First-principles data

compound	symmetry	case	functional	energy of Mn²⁺'s emission [eV]
NaLiCaZrF8	C2	-	a hybrid's calculation of manganese's light (HSE06 ΔSCF on r2SCAN+U's structure, scaled to measurement)	2.4
Mg2ZnO3	Cmc21	-	a hybrid's calculation of manganese's light (HSE06 ΔSCF on r2SCAN+U's structure, scaled to measurement)	2.33
GaMg2Lu3Ge2O12	I41/a, No. 88	-	a hybrid's calculation of manganese's light (HSE06 ΔSCF on r2SCAN+U's structure, scaled to measurement)	2.2
CaNa2Cl4	Pbam, No. 55	-	a hybrid's calculation of manganese's light (HSE06 ΔSCF on r2SCAN+U's structure, scaled to measurement)	2.05
Zn3Sb2O3F6	I-43m, No. 217	-	a hybrid's calculation of manganese's light (HSE06 ΔSCF on r2SCAN+U's structure, scaled to measurement)	2.48
MgSO4	I41/amd	-	a hybrid's calculation of manganese's light (HSE06 ΔSCF on r2SCAN+U's structure, scaled to measurement)	2.55
ZnMgSiO4	Imma, No. 74	ion: Mn2+, site: Mg	a hybrid's calculation of manganese's light (HSE06 ΔSCF on r2SCAN+U's structure, scaled to measurement)	1.39
alpha-calcium pentafluoroaluminate	-	-	a hybrid's calculation of manganese's light (HSE06 ΔSCF on r2SCAN+U's structure, scaled to measurement)	2.44